Computed values

formula, space group, system, method, result, experiment
Cr₁₉O₄₈, P-1, -, r2SCAN+U, formation energy from the elements -1.73 eV atom⁻¹, -
CdSr₃B₈S₁₆, P222, -, DFT-r2SCAN, formation energy from the elements -0.94 eV atom⁻¹, -
NiBF₅, I-4, -, r2SCAN+U+rVV10, cell volume per atom 10.8 A^3/atom, -
Cd₁₀P₂O₄S₉F₄, P1, (001) surface plane, r2SCAN+rVV10, semi-local DFT electron affinity (EA) 5.08 eV; ionisation potential from a semi-local functional 6.72 eV, -
Al₃Fe₂, I4/mmm, -, DFT-r2SCAN, formation energy from the elements -0.20 eV atom⁻¹, -
V₂₄Si₂₄SbAs₂₂Te, P4mm, (001) surface plane, DFT-r2SCAN, surface energy 0.75 J m⁻², -
CsBiO2, C2/c, (010) surface, r2SCAN+rVV10, surface energy 0.25 J m⁻², -
Zr4ON3, Cmmm, (201) surface, DFT-r2SCAN, DFT-r2SCAN adsorption energy of atomic fluorine -2.66 eV, -
Bi₃Ba₇KTe₃, R3, (4-3-11) surface plane, r2SCAN+rVV10, surface energy 0.57 J m⁻², -
Al₂HgGeAs₄, I-42m, -, r2SCAN+rVV10, shear modulus 38 GPa; Young's modulus 97 GPa, -
Ba2AsF, Pnma, -, HSE06+D3, calculated electronic band gap 1.53 eV, -
Bi2O3, P-421c, "start: r²SCAN, carriers: electrons", "G₀W₀@r2SCAN, with spin-orbit coupling where it matters, averaged at 300 K, over all directions", mean G₀W₀ electron effective mass 0.37 mₑ, -
Zn₂LiBO₄, I-42m, -, DFT-r2SCAN, formation energy from the elements -2.07 eV atom⁻¹, -
Zn₄RbAs₃, P4/mmm, -, r2SCAN+rVV10, cell volume per atom 21.9 A^3/atom, "volume = 22.52 Å³/atom (200 K, diffraction)"
ZnNiLa, P-62m, -, DFT-PBEsol, B_0 80 GPa, -
Sc₈La₈SbAsSe₁₂S₈Br₂, P1, -, DFT-r2SCAN, total magnetic moment per atom 0.00 μB/atom, -